Calculated properties

* K4Si23 (space group Pm-3n): rVV10 lattice constant a 10.384 Å [measured: a = 10.275 Å (clathrate I)]
* baryte (BaSO4): DFT-PBEsol lattice constant a 8.848 Å, lattice constant b 5.420 Å, lattice constant c 7.134 Å [measured: a = 8.886, b = 5.455, c = 7.16 Å (single crystal, 300 K, single-crystal X-ray diffraction, on the paper's own axes)]
* VAgRb2S4 (space group Fddd), r2SCAN+rVV10 optimized structure: DD-RSH-CAM with spin-orbit coupling calculated least direct gap 3.67 eV
* brucite MgO2H2 (space group P-3m1): r2SCAN+rVV10, Reuss's bound, as under hydrostatic pressure bulk modulus 55 GPa [measured: bulk modulus 46 GPa (Brillouin scattering)]